Computed values

ilmenite-type ZnSnO3 (R-3), P substituting for Zn, 25% P
functional: HSE06
remark: doubtful: it relaxed to a cell whose proportions differ from the given one's by over 8%
calculated largest gap near E_F: 0.844 eV
calculated ε(lowest unoccupied) − ε(highest occupied): 0.844 eV
net spin magnetisation per cell: 1 μ_B
largest atomic spin magnetic moment: 0.178 μ_B
expt.: undoped ZnSnO3 (R-3): optical gap 3.7 eV (at an unstated temperature, by optical absorption)

cubic aluminum monophosphide, Te_{Al} defect, 6.25% Te-doped
functional: HISS
calculated largest gap near E_F: 0.974 eV
calculated ε(lowest unoccupied) − ε(highest occupied): 0.000 eV
expt.: undoped AlP (F-43m): band gap 2.45 eV (300 K, indirect absorption edge)